Calculated properties

| Formula | Symmetry | experiment | Functional | Remark | Result |
|---|---|---|---|---|---|
| Y-211 (Y-211) | - | volume = 13.65 Å³/atom (diffraction) | r2SCAN+rVV10 | - | atomic volume 13.5 Å^3/atom |
| rutile ZnF2 | P42/mnm | - | r2SCAN0 | the highest polar mode's | long-wavelength transverse optical (TO) phonon frequency 398 cm^-1 |
| Zr2Ag | I4/mmm | a = 3.253 Å (C11b) | r2SCANh | - | lattice constant a 3.268 Å; c-axis length 11.984 Å |
| CeSn3 | Pm-3m | - | DFT-r2SCAN | - | cohesive energy E_coh 3.95 eV per atom |
| tarapacaite (dipotassium chromate) | - | volume = 16.84 Å³/atom (diffraction) | rVV10 | - | atomic volume 16.5 Å^3/atom |
| double perovskite cesium sodium iron chloride | - | a = 10.278 Å (30 K, neutron powder diffraction) | vdW-DF-cx | - | lattice constant a 10.300 Å |
| L21 Ru2TiGe | - | - | DFT-HSE06 | - | theoretical bandgap 0.67 eV |
| Pt2B | P6_3/mmc | - | vdW-DF3-opt2 | - | lattice constant a 2.925 Å; c-axis length 10.372 Å |
| spinel cobaltosic oxide | - | ordered moment = 3.02 μB (normal spinel, for Co) | AM05 | - | Co spin moment 2.00 Bohr magnetons |
| B2 titanium nickelide | - | formation enthalpy = -67.7 kJ/mol (B2, 298.15 K, calorimetry) | BLYP | - | enthalpy of formation -0.39 eV per atom |
| ScAlO3 perovskite | Pnma | volume = 9.30 Å³/atom (283 K, diffraction) | SCAN | - | atomic volume 9.2 Å^3/atom |
| 1T-TiSe2 | P-3m1 | - | BLYP | it relaxed far from the starting structure; without LO-TO splitting | highest Γ-point phonon frequency 267 cm^-1 |
| Mn3Sn | P6_3/mmc | ordered moment = 3 μB (hexagonal, AB-stacked breathing kagome, for Mn, neutron diffraction) | BLYP | - | Mn spin moment 2.86 Bohr magnetons |
| K2CuNbS4 | Fddd | - | revPBE+D3 | - | enthalpy of formation -1.03 eV per atom |
| body-centered cubic elemental potassium | - | bulk modulus = 3.2 GPa (300 K) | DFT-PBEsol | - | incompressibility 4 GPa |
| 1T-germanium(II) iodide | - | GeI2 (P-6m2): volume = 32.94 Å³/atom (diffraction) | vdW-DF2 | - | atomic volume 40.8 Å^3/atom |